First-principles data

With DFT-PBEsol, we obtain for rock-salt yttrium monosulfide (Fm-3m, #225) a volume of 20.3 Å³ per atom. Experiment gives it a volume of 20.65 Å³/atom (diffraction).

Calculations on TiZr3Ba4O12 (P4/mmm, #123) with DFT-r2SCAN yield a volume of 14.4 Å³ per atom.

Calculations on BiCuH4 (Cmmm, #65) (at 8 GPa) with DFT (LDA) yield a volume of 9.6 Å³ per atom.

With GFN1-xTB (tight binding), we obtain for CuAu-ordered GaAlAs2 (P-4m2, #115) a volume of 22.8 Å³ per atom.

Calculations on Co4Mn5V (P4/mmm, #123) with DFT-PBEsol (remark: doubtful) yield a volume of 11.2 Å³ per atom.

Calculations on ScGe2TaO6 (Fm-3m, #225) (at 8 GPa) with SevenNet-l3i5 (machine-learned potential) yield a volume of 12.4 Å³ per atom.

With DFT-PBEsol, we obtain for Fe6CoMn (Pmm2, #25) (at 4 GPa) a volume of 9.9 Å³ per atom.

Calculations on Ga2In4P3As3 (Cm, #8) with PET-MAD-S 1.6 (machine-learned potential) yield a volume of 25.1 Å³ per atom.

Calculations on Al2InAs3 (Cmc21, #36) with DFT-PBE yield a volume of 25.3 Å³ per atom.

Calculations on NaRb3H4 (Pmmm) (+1% uniaxial strain along [010]) with DFT-PBE yield a volume of 24.3 Å³ per atom.

With DFT-PBEsol, we obtain for Ge2SSe (R-3m, #166) a volume of 20.2 Å³ per atom.

Calculations on Cu3Mn2 (I4/mmm, #139) (uniaxial strain ε = +1% along [100]) with MACE-MPA-0 (machine-learned potential) yield a volume of 13.1 Å³ per atom.